Crystal & Symmetry & Case & expt. & Functional & Remark & Volume [Å³/atom] \\
\hline
CmS2 & P2_1/m, No. 11 & - & - & MS1 & - & 20.4 \\
PbLaN & P4/nmm & - & - & optB88-vdW & - & 26.3 \\
Hf4Ba5O13 & I4/mmm, No. 139 & - & - & DFT-PBEsol & - & 14.9 \\
Au3AgIn3Sb2 & C222 & - & - & PET-OMAD-S (machine-learned potential) & - & 23.4 \\
InAgSe2 & Pm, No. 6 & Pm site ordering, fraction of unlike pairs = 67% & InAgSe2 (I-42d): volume = 27.27 Å³/atom (diffraction) & MACE-MPA-0 (machine-learned potential) & - & 29.1 \\
ZnIr3V2 & P4/mmm, No. 123 & at a pressure of 3 GPa & - & DFT-r2SCAN & - & 13.6 \\
BeHg3SeTe3 & Amm2 & - & - & DFT-PBEsol & - & 29.7 \\
ZnNaCs2F6 & Fm-3m, No. 225 & ε_biax = +0.5% in the (111) plane & - & r2SCAN+SOC & - & 16.6 \\
Tl4IrS4 & C2/m & - & - & DFT-PBEsol & - & 22.2 \\
HfZrSnSe6 & R-3 & R-3 order with 0% unlike pairs & - & HSE06+D3 & - & 26.3 \\
HfWS4 & P-6m2, No. 187 & - & - & r2SCAN+D3(BJ) & - & 19.8 \\
Mn4YBaP4 & P4/mmm, No. 123 & at a pressure of 1.5 GPa & - & DFT-HSE06 & doubtful & 19.3 \\
ordered K0.2Na0.8Br & Immm, No. 71 & - & - & PET-OMat-S (machine-learned potential) & - & 29.7 \\
AlB3As4 & R3m & +1% uniaxial strain along [1-100] & - & MACE-MPA-0 (machine-learned potential) & - & 15.9 \\
BiNa2RbFr3As & P3m1, No. 156 & - & - & DFT-r2SCAN & - & 46.0 \\
SrGeBr6 & Fm-3m & - & - & DFT-r2SCAN & - & 41.8 \\
Co5Ti & F-43m, No. 216 & - & - & DFT-PBEsol & doubtful & 11.4 \\
C6H18Si2Po & C2/c, No. 15 & - & - & r2SCAN+D3(BJ) & - & 11.0 \\
Sn2TiS3Se3 & R3, No. 146 & - & - & r2SCAN+D3(BJ) & - & 23.7 \\
Ni2AgIn4 & R-3m & - & - & AM05 & - & 19.5 \\
CoPtNi2Si4 & I4mm & -1.2% biaxial strain in the (001) plane & - & r2SCAN+rVV10+SOC & - & 11.7 \\
PtNi3Rh4Ge4 & P-43m, No. 215 & at a pressure of 12 GPa & - & DFT-PBEsol & - & 13.8 \\
Bi2MgO4 & C2/m, No. 12 & - & - & SevenNet-l3i5 (machine-learned potential) & - & 14.7 \\
Mg4Cd2S3Se3 & P3m1, No. 156 & - & - & HSE12s & - & 25.2 \\